Computed values

Au3In [Pmmn] was studied in HSE, where its calculated band gap equals 0.00 eV.
Within DD-r2SCANH, Sb2Te2O7 [C2/m] is found to have a calculated band gap of 4.24 eV.
Au2NaK2CsAs2 [Pm] was studied in PBE0, where its calculated band gap equals 1.75 eV.
Within HSE, GaInPd2Ca [P4/nmm] is found to have a calculated band gap of 0.00 eV.
RhMnTe [F-43m] was studied in HSE, where its calculated band gap equals 0.00 eV.
RbICl [Cmcm] was studied in DD-RSH-CAM, where its calculated band gap equals 5.14 eV.
Within r2SCANh, SnAg2BeTe3S [P1] is found to have a calculated band gap of 1.33 eV.
Within HSE, Al3Ga2N3As2 [C2] is found to have a calculated band gap of 1.99 eV.
The (010) surface of AuMgSr [Pnma] (slab thickness = 8.9 Å) was studied in HSE, where its calculated band gap equals 0.00 eV.
Within GGA-PBEsol, the (010) surface of Au2SrSiSe4 [I222] (slab thickness = 7.7 Å) is found to have a calculated band gap of 1.45 eV.
Within HISS, the (110) surface of ZnCo4Hf5 [P4/mmm] (slab thickness = 6.7 Å) is found to have a calculated band gap of 0.00 eV.
Experiment gives bulk Ti2Y2O5S2 (Ruddlesden-Popper type layered perovskite, tetragonal, I4/mmm) a band gap of 1.9 eV (powder, UV-vis diffuse reflectance spectroscopy). The (101) surface of Ti2Y2O5S2 [I4/mmm] (slab thickness = 11.1 Å) was studied in HISS, where its calculated band gap equals 2.61 eV.
When bulk PbSe0.5Te0.5 (alloy, Fm-3m) is measured, the band gap is 0.3 eV (300 K, optical gap). Within BLYP, the (100) surface of Pb2SeTe [I41/amd] (slab thickness = 9.4 Å) is found to have a calculated band gap of 0.62 eV.
Within HSE, a (100) film of W2Pt4Ni3 (about 8 Å thick (on the ordered crystal's own axes), with Cu for the outermost Ni) is found to have a calculated band gap of 0.00 eV.
The (100) surface of Ag2TeI4 [I4/m] (12.0 Å film) was studied in HSE, where its calculated band gap equals 1.84 eV.
Within rev-vdW-DF2, TiHf2SSe5 [P1] is found to have a calculated band gap of 0.00 eV.